{"compound": "Au₂Cu₂In₃Sn", "space_group": "P3m1", "system": "Ni-for-Au substitution (next to 2 Cu, 3 In and 3 Sn), 25% Ni doping", "method": "PBEsol", "lattice constant a [angstrom]": 4.151, "c-axis length [angstrom]": 10.38, "⟨d_NN⟩ (dopant site, 8-fold coordination) [angstrom]": 2.589, "change in average atomic volume [%]": -3.263}
{"compound": "ordered Ba₀.₅Sr₀.₅TiO₃", "space_group": "Cm", "method": "PBEsol", "lattice constant a [angstrom]": 7.949, "lattice constant b [angstrom]": 7.855, "c-axis length [angstrom]": 3.934}
{"compound": "CsCl-type SiRu", "measured": "a = 2.913 Å (powder)", "method": "PBE", "lattice constant a [angstrom]": 2.937}
{"compound": "ordered Hf₀.₅Zr₀.₅SiO₄", "space_group": "I4̄m2", "system": "Al-for-Si substitution (site 2 of 2), 1 in every 6 substituted", "method": "PBEsol", "lattice constant a [angstrom]": 6.604, "c-axis length [angstrom]": 6.027, "⟨d_NN⟩ (dopant site, 4-fold coordination) [angstrom]": 1.733, "change in average atomic volume [%]": 1.163}
{"compound": "K₂SbNbO₆", "space_group": "Pmm2", "method": "PBEsol", "lattice constant a [angstrom]": 3.979, "lattice constant b [angstrom]": 7.929, "c-axis length [angstrom]": 4.005}
{"compound": "MgCd2ZnSe4", "space_group": "Amm2", "system": "Al substituting for Mg, 1 in 4", "method": "r2SCAN", "lattice constant a [angstrom]": 4.218, "lattice constant b [angstrom]": 8.426, "c-axis length [angstrom]": 12.01, "⟨d_NN⟩ (dopant site, 4-fold coordination) [angstrom]": 2.427, "change in average atomic volume [%]": 0.461}
{"compound": "In2GaSb3", "space_group": "Cc", "method": "r2SCAN", "lattice constant a [angstrom]": 13.56, "lattice constant b [angstrom]": 7.831, "c-axis length [angstrom]": 8.697, "ρ [g/cm^3]": 5.582, "mean distance to the closest neighbouring atom [angstrom]": 2.714, "lattice parameter β (conventional cell) [°]": 121.1}
{"compound": "β-Si₃N₄", "measured": "a = 7.59, c = 2.92 Å (β, powder, X-ray and electron diffraction), density 3.2 g/cm³ (ceramic, hot-pressed, >95% Si3N4)", "method": "PBEsol", "lattice constant a [angstrom]": 7.627, "c-axis length [angstrom]": 2.911, "ρ [g/cm^3]": 3.177, "mean distance to the closest neighbouring atom [angstrom]": 1.737, "average distance d_avg from Si to the 4 nearest atoms [angstrom]": 1.739}
{"compound": "Zr₂V₃Fe", "space_group": "R3̄m", "system": "Sc-for-Zr substitution, 12.5% Sc doping", "method": "PBEsol", "lattice constant a [angstrom]": 5.161, "c-axis length [angstrom]": 11.92, "⟨d_NN⟩ (dopant site, 16-fold coordination) [angstrom]": 3.000, "change in average atomic volume [%]": -0.216}
{"compound": "ZrGe", "system": "(101̄0) thin film, with a thickness of about 10 Å", "method": "PBE", "lattice constant a [angstrom]": 3.811, "lattice constant b [angstrom]": 6.848, "mean distance to the closest neighbouring atom [angstrom]": 2.731, "z_max − z_min of the atomic positions [angstrom]": 8.435}
{"compound": "WSSe", "space_group": "P3̄m1", "system": "As-for-Se substitution, 1 in every 8 substituted", "method": "r2SCAN+D3(BJ)", "lattice constant a [angstrom]": 3.245, "c-axis length [angstrom]": 12.56, "⟨d_NN⟩ (dopant site, 3-fold coordination) [angstrom]": 2.538, "change in average atomic volume [%]": -0.733}
{"compound": "Fe₃Ni₂", "space_group": "R3̄m", "method": "PBE", "lattice constant a [angstrom]": 4.040, "c-axis length [angstrom]": 12.34, "ρ [g/cm^3]": 8.134, "mean distance to the closest neighbouring atom [angstrom]": 2.446, "minimum distance between any two atoms [angstrom]": 2.437}
{"compound": "Pd2Si", "space_group": "P31m", "system": "Ge substituting for Si (site 2 of 2), 1 in 9", "method": "PBE", "lattice constant a [angstrom]": 6.535, "c-axis length [angstrom]": 3.550, "⟨d_NN⟩ (dopant site, 9-fold coordination) [angstrom]": 2.548, "change in average atomic volume [%]": 0.882}
{"compound": "InGa₂Al₃N₆", "space_group": "P3m1", "system": "Ge-for-Al substitution (site 2 of 3), 1 in every 9 substituted", "method": "PBE", "lattice constant a [angstrom]": 3.225, "c-axis length [angstrom]": 16.01, "⟨d_NN⟩ (dopant site, 4-fold coordination) [angstrom]": 1.934, "change in average atomic volume [%]": 1.290}
{"compound": "corundum-type Ga₂O₃", "measured": "a = 4.982, c = 13.433 Å (powder)", "method": "PBEsol", "lattice constant a [angstrom]": 5.006, "c-axis length [angstrom]": 13.45}
{"compound": "FeNbO₂Se₂", "space_group": "P2/m", "method": "rev-vdW-DF2", "lattice constant a [angstrom]": 5.410, "lattice constant b [angstrom]": 3.160, "c-axis length [angstrom]": 5.701, "ρ [g/cm^3]": 5.785, "mean distance to the closest neighbouring atom [angstrom]": 2.159, "lattice parameter β (conventional cell) [°]": 94.13}